Sc3IrC4 (C2/m): theory against experiment

Volume
- measured: 11.57 Å³/atom (diffraction)
- calculated, DFT (PBE): 11.7 Å³/atom
- calculated, DFT (r2SCAN): 11.61 Å³/atom